Computed values

1. W2CoTa (F-43m, cubic), under biaxial strain of +1% in the (001) plane: DFT (PBEsol) (remark: not the ground state) volume 15 Å^3/atom
2. rutile HfO2: DFT (PBEsol) volume 12 Å^3/atom; vs lab value: HfO2 (P21/c): volume 11.53 Å³/atom (diffraction)
3. hcp Ag (P63/mmc, hexagonal), under biaxial strain of +3% in the (0001) plane: r2SCAN meta-GGA volume 18 Å^3/atom; vs lab value: unstrained Ag (P63/mmc): volume 17.81 Å³/atom (diffraction)
4. BaSrZr2O6 (P4/mmm), +0.8% uniaxial strain along [100]: MACE-MPA-0 (machine-learned potential) volume 15 Å^3/atom
5. PbSnSSe (R3m), at 3 GPa: DFT (PBEsol) volume 25 Å^3/atom
6. ordered ZnS0.5Se0.5 (P3m1, trigonal), under biaxial strain of -1.5% in the (0001) plane: Stillinger-Weber (force field) volume 21 Å^3/atom
7. CdGeNSb (P3m1, trigonal): PET-OMat-S (machine-learned potential) volume 23 Å^3/atom
8. Sn2Cr3Mo3 (R32, rhombohedral): DFT (PBEsol) volume 15 Å^3/atom
9. MnCuTlO2 (Pnma, orthorhombic): PBE+U volume 17 Å^3/atom
10. SnTiZn2O6 (R3, rhombohedral): DFT (PBEsol) volume 11 Å^3/atom
11. perovskite ZnKF3, -2% uniaxial deformation along [001]: DFT (PBEsol) volume 13 Å^3/atom; vs lab value: unstrained ZnKF3 (Pm-3m): volume 13.29 Å³/atom (diffraction)
12. ordered Hf0.5Zr0.5O2 (I41/a, tetragonal): MACE-MPA-0+D3(BJ) (machine-learned potential) volume 11 Å^3/atom
13. NiAs-type MoN (P63/mmc, hexagonal), under biaxial strain of +3% in the (0001) plane: DFT (PBE) volume 11 Å^3/atom; vs lab value: unstrained MoN (P63mc): volume 10.01 Å³/atom (diffraction)
14. ZrGe2SiS8 (Imm2, orthorhombic), at 4 GPa: DFT-LDA volume 18 Å^3/atom
15. MnAu4O4 (I-42m, tetragonal), +1.5% uniaxial deformation along [001]: DFT (PBE) volume 16 Å^3/atom
16. ordered Sn0.0625Ge0.5625Si0.375 (P3m1, trigonal): DFT (PBE) volume 23 Å^3/atom
17. Hg3Cd3STe5 (Pmmm), at 6 GPa: r2SCAN meta-GGA volume 25 Å^3/atom
18. spinel Al2CdS4 (Fd-3m, cubic): DFT-LDA volume 19 Å^3/atom; vs lab value: Al2CdS4 (I-4): volume 22.82 Å³/atom (diffraction)
19. ordered InSe0.5S0.5 (P-6m2, hexagonal): DFT-LDA volume 26 Å^3/atom
20. MnMg3O4 (Pm-3m, cubic), under biaxial strain of +1% in the (001) plane: rigid-ion Morse (force field) volume 10 Å^3/atom
21. V2TiHfN4 (P2/m, monoclinic), under biaxial strain of +3% in the (001) plane: DFT (PBEsol) volume 10 Å^3/atom
22. As4P3Cl3 (Pc, monoclinic), under biaxial strain of +1.5% in the (001) plane: PET-OMAD-S+D3(BJ) (machine-learned potential) volume 22 Å^3/atom
23. Li3BN2 (I41/amd, tetragonal): PET-OMat-S+D3(BJ) (machine-learned potential) volume 9 Å^3/atom; vs lab value: Li3BN2 (P42/mnm): volume 9.45 Å³/atom (diffraction)
24. ScTa (P-3m1): DFT (PBEsol) volume 20 Å^3/atom
25. Mg4CdS3Se2 (R3m, rhombohedral): PET-MAD-S 1.6 (machine-learned potential) volume 25 Å^3/atom
26. wurtzite SiC: non-SCC DFTB (tight binding) volume 11 Å^3/atom; vs lab value: volume 10.34 Å³/atom (diffraction)
27. Cr2W2ZrHf (Imm2, orthorhombic), +0.8% uniaxial deformation along [010]: SevenNet-0 (machine-learned potential) volume 17 Å^3/atom
28. CaCl2-type CaBr2 (Pnnm), +1% uniaxial strain along [010]: DFT (PBEsol) volume 32 Å^3/atom; vs lab value: unstrained CaBr2 (Pnnm): volume 32.74 Å³/atom (diffraction)
29. Sb2S3 (C2/m, monoclinic), under biaxial strain of -3% in the (001) plane: r2SCAN+D3(BJ) volume 25 Å^3/atom; vs lab value: unstrained Sb2S3 (Pnma): volume 24.33 Å³/atom (225 K, diffraction)
30. A-type Y2O3 (P-3m1), +2% biaxial strain in the (10-10) plane: DFT-LDA volume 13 Å^3/atom; vs lab value: unstrained Y2O3 (Ia-3): volume 14.91 Å³/atom (diffraction)
31. Be3HgS2Te2 (P3m1, trigonal): DFT (PBEsol) volume 21 Å^3/atom
32. epsilon-TaN (P-62m, hexagonal), under biaxial strain of +0.75% in the (10-10) plane: DFT (PBEsol) volume 11 Å^3/atom; vs lab value: unstrained TaN (P-62m): volume 11.34 Å³/atom (diffraction)